| Compound | Symmetry | Method | Result | observed |
|---|---|---|---|---|
| tolbachite (cupric chloride) | - | HSEsol | a-axis lattice constant 6.883 Å; unit cell dimension b 3.273 Å; unit-cell parameter c 6.966 Å; β 117.90 ° | a = 6.799, b = 3.294, c = 6.772 Å (monoclinic layered, 2.55 K, neutron powder diffraction, on the paper's own axes) |
| titanium silicocarbide (Ti3SiC2) | P6_3/mmc, hexagonal | PBE0 | a-axis lattice constant 3.047 Å; unit-cell parameter c 17.575 Å | a = 3.07, c = 17.67 Å |
| Li2Mo2O11Se2 | Pmn2_1, orthorhombic | DFT-PBEsol | a-axis lattice constant 8.270 Å; unit cell dimension b 16.683 Å; unit-cell parameter c 19.269 Å | - |
| rocksalt lithium hydride | - | HSE06+D3 | a-axis lattice constant 3.849 Å | a = 4.083 Å (rock-salt, 298 K, natural lithium, x-ray diffraction) |